1. Li2MgSnTe4 [Pm]: r2SCAN+rVV10 energy of formation -0.67 eV/atom
2. orthorhombic-I hafnium(IV) oxide: HSE06 calculated band gap 5.97 eV; vs experiment: HfO2 (phase not stated): band gap = 5.8 eV (approximate value)
3. half-Heusler LiMgP: r2SCAN+rVV10 net moment 0.00 μB/atom
4. alpha-cristobalite silicon(IV) oxide [P41212]: HSE06 calculated least direct gap 7.51 eV; vs experiment: SiO2 (P42/mnm): optical gap = 8.75 eV (single crystal, 290 K, optical absorption threshold)
5. Te4S [C2]: strained cells' stresses (r2SCAN+rVV10) longitudinal modulus, as AMSET was given it 41 GPa
6. (1-10)-oriented Ga3OBr5 surface [P-1]: r2SCAN+rVV10 surface energy 0.13 J/m2
7. WP (tungsten monophosphide) [I41md]: r²SCAN energy of formation -0.38 eV/atom
8. CoNi3Si8 [Pm-3m]: anisotropic Eliashberg theory in r2SCAN superconducting temperature by anisotropic Eliashberg theory in r2SCAN, with any correction for spin-orbit coupling 0.0 K
9. Ag2In2Te3S [C2]: strained cells' stresses (r2SCAN+rVV10) longitudinal modulus, as AMSET was given it 63 GPa
10. Cs3LuHf2Ge3TeO16 [Cm]: r2SCANh calculated band gap 4.98 eV
11. LuMn3B2 [P6/mmm], (20-21) surface: r²SCAN surface energy 2.24 J/m2
12. LiAg3Si2O6 [C2/m]: r2SCAN+rVV10 volume 10.3 Å³/atom
13. Sc2Zr3Pt3 [P63/mcm]: r²SCAN density 10.08 g/cm³, cohesive energy 6.24 eV/atom, states at Fermi level 0.806 per eV per atom
14. (301)-oriented TiNb2 surface [P21/m]: r2SCAN+rVV10 work function 3.79 eV
15. ScBi (scandium monobismuthide) [P63/mmc]: r²SCAN volume 27.7 Å³/atom
16. Nb6V3O11 [R-3m]: r2SCAN+U largest atomic moment 2.11 μB, magnetisation 0.00 T, lead of parallel spins over the best other order -197 meV per magnetic atom